Computed values

Compound & Symmetry & System & measured & Method & Remark & Result \\
\hline
Ge1 Ni1 Ti1 & P-6m2 & at the lattice parameters of TiIrGe & - & DFT-r2SCAN & - & density of states N(E) averaged over approximately E$_{F}$ ± 0.2 eV 0.600 states/eV per atom; ⟨v$_{F}$⟩ 2.740 10⁵ m/s; spin polarisation near the Fermi level -13.40 %; VRH shear modulus G 59.99 GPa; Hill-averaged Young's modulus 151.4 GPa; elastic tensor component C$_{11}$ 192.5 GPa \\
K1 O6 Rb1 U2 & Fm-3m & uniaxial strain ∥ [111]: +3% & - & DFT-PBEsol & - & volume 16.0 Å3/atom \\
C1 O2 & P4$_{2}$/mnm & - & C1 O2 (Pa-3): Poisson's ratio = 0.26 (80 K) & PET-OMAD-S+D3(BJ) (machine-learned potential) & - & elastic tensor component C$_{44}$ 6.43 GPa; VRH Poisson's ratio 0.252 \\
S2 Se1 Te1 W2 & P3m1 & -3% equibiaxial strain in (0001), other strain components zero & - & DFT (LDA) & - & calculated band gap 0.70 eV \\
C$_{16}$H$_{4}$Cl$_{4}$N$_{4}$ & P-1 & - & - & rVV10 & doubtful & orientationally averaged effective hole mass (harmonic average) 1.191 mₑ \\
N1 O2 Pb1 Ta1 & P4/mmm & at the lattice parameters of BaTaNO$_{2}$ & - & HSE06@PBE & - & calculated minimum direct band gap 1.694 eV \\
Al7 Co5 Cu2 & P4/mmm & - & - & DFT-PBEsol & - & unit-cell parameter a 2.824 Å; unit cell dimension c 20.55 Å; D$_{calc}$ 6.187 g/cm3; avg. NN distance r$_{NN}$ 2.460 Å \\
Ba1 K2 O7 Ta2 & I4/mmm & - & - & r2SCAN+rVV10 & - & orientationally averaged effective hole mass (harmonic average) 1.688 mₑ \\
Mg2 Se2 Te1 Zn1 & I-4m2 & - & - & GW (G₀W₀@r2SCAN) & - & calculated minimum direct band gap 3.273 eV \\
Li1 Ni1 Y1 & Pmma & - & - & DFT-r2SCAN & - & density of states N(E) averaged over approximately E$_{F}$ ± 0.2 eV 0.705 states/eV per atom \\
Ni1 Pt2 & Immm & magnetic ordering: ferromagnetic & - & DFT-PBEsol & - & net magnetization 0.41 Bohr magnetons per atom \\
Cu2 S4 Sn1 Zn1 & C2 & - & - & evGW0@r2SCAN & - & calculated band gap 0.87 eV \\
Fe6 Ga1 Si1 & P-6m2 & - & - & DFT-PBEsol & - & heat of formation -0.22 eV atom⁻¹ \\
hexagonal Be$_{3}$N$_{2}$ & - & - & Be3N2 (Ia-3): volume = 6.75 Å³/atom (diffraction) & DFT-r2SCAN & - & volume 6.8 Å3/atom \\
Cu4 Nb1 Ru1 & F-43m & - & - & DFT-PBEsol & - & density of states N(E) averaged over approximately E$_{F}$ ± 0.2 eV 0.593 states/eV per atom; VRH shear modulus G 86.45 GPa; Hill-averaged Young's modulus 229.0 GPa; elastic tensor component C$_{11}$ 360.0 GPa; elastic tensor component C$_{12}$ 146.2 GPa; elastic tensor component C$_{44}$ 74.98 GPa \\
Li1 O3 & Imm2 & applied [010]–[100] shear of +1.2% & - & MS0 & - & calculated band gap 0.00 eV \\